Simulation summary

orthorhombic GaY2Zn (Amm2, #38)
functional: PBEsol
formation enthalpy: -0.50 eV per atom

monoclinic MoZr5 (C2/m, #12), +2.4% biaxial strain in the (001) plane
functional: HSE06
atomic volume: 22.5 Å³ per atom

Föppl-structure LiO, -0.8% biaxial strain in the (0001) plane
functional: LDA
computed VBM–CBM gap: 2.00 eV
experiment: unstrained LiO (P63/mmc): optical gap = 3.0 eV (powder, 295 K, UV/Vis diffuse reflectance)

NiCu4Al5 (P4/mmm)
functional: HSE06
remark: doubtful: it includes the strain energy of another functional's geometry
formation enthalpy: -0.29 eV per atom

B1 BrNa, +2% uniaxial strain along [110], other dimensions held
functional: LDA+SOC
orientationally averaged effective hole mass (harmonic average): 0.950 m_0

WRu3C4 (R3m)
functional: HSE06
computed VBM–CBM gap: 0.00 eV

tetragonal Ir5Pt3 (P4/mmm, #123), on the lattice of Ir5Rh3
functional: HSE06
remark: without LO-TO splitting
maximum zone-center phonon frequency (no LO-TO splitting): 227 1/cm

tetragonal AlCuTe4Zn2 (I-42m, #121)
functional: r2SCAN+D4
static k value: 10.3

Fr2CuAgSO3 (Cm)
functional: AM05+U
remark: doubtful: the cell and its end members may not have kept one structure
mixing energy relative to Fr2CuAgO4 and Fr2CuAgS4 in the Amm2 structure: 44.09 meV atom⁻¹

rhombohedral CsLaSTe (R3m, #160)
functional: vdW-DF3-opt2
atomic volume: 36.7 Å³ per atom

tetragonal Bi4Cd2SiSn (I-42m, #121)
functional: PBEsol+D3(BJ)
remark: doubtful: it includes the strain energy of another functional's geometry
formation enthalpy: 0.30 eV per atom

tetragonal Cu4Ti3 (I4/mmm, #139), +2% biaxial strain in the (001) plane, other dimensions held
functional: PET-OMat-S (machine-learned potential)
min. optical phonon freq. at Γ (imag. as negative): 105.8 1/cm

tetragonal Rh2TaTi5 (P-4m2, #115)
functional: HSE06
remark: doubtful: it includes the strain energy of another functional's geometry
formation enthalpy: -0.45 eV per atom

orthorhombic AlNi (Pmmn, #59)
functional: HSE06
remark: doubtful: it includes the strain energy of another functional's geometry
formation enthalpy: -0.66 eV per atom
experiment: AlNi (Pm-3m): formation enthalpy = -118 kJ/mol, or -0.609 eV/atom (ordered)

Cd5SSe3Te (Imm2)
functional: r2SCAN
orientationally averaged effective hole mass (harmonic average): 0.269 m_0

monoclinic BrHIK (Pm, #6)
functional: evGW@r2SCAN
computed lowest direct bandgap: 7.268 eV